crystal, space group, case, method, remark, volume [Å³ per atom], expt.
tetragonal MgGeAs₂, P4̄m2, -, PET-OMat-S (machine-learned potential), -, 25.6, -
monoclinic C₂Cl₃N, P2₁/c, at p = 1.5 GPa, rVV10, -, 18.3, -
tetragonal Li₂SrNb₂O₇, I4/mmm, biaxially strained by -1% in the (001) plane, PET-MAD-S 1.6 (machine-learned potential), -, 11.6, unstrained Li2SrNb2O7 (I4/mmm): volume 11.76 Å³/atom (diffraction)
tetragonal SrRhIrGe₂, I4̄m2, biaxially strained by +1.5% in the (110) plane, DFT-LDA, -, 18.5, -
MgCdGe, F-43m, +2.25% uniaxial strain along [111], r2SCAN+D3(BJ)-ATM+SOC, -, 21.9, -
Ga5As2Sb3, I-4m2, +1.6% uniaxial strain along [110], HSE, -, 26.6, -
Ag2Pb3, P63/mmc, -, PET-OMAD-S (machine-learned potential), -, 26.2, -
triclinic Ag₃AuHg₂O₈, P1̄, uniaxially strained by -1% along [100], HSE, -, 12.9, -
Ni5InAs, P4/mmm, -, SevenNet-0 (machine-learned potential), -, 13.2, -
C10H2F4O2S, P-1, at 4 GPa, HSE06+D3(BJ), -, 9.9, "C10H2F4O2S (P-1) at ambient pressure: volume 11.88 Å³/atom (120 K, diffraction)"
TiVO3, R3c, -, r²SCAN, not the ground state, 10.4, -
ZrIr8, I4/mmm, -, MACE-MPA-0 (machine-learned potential), -, 15.0, -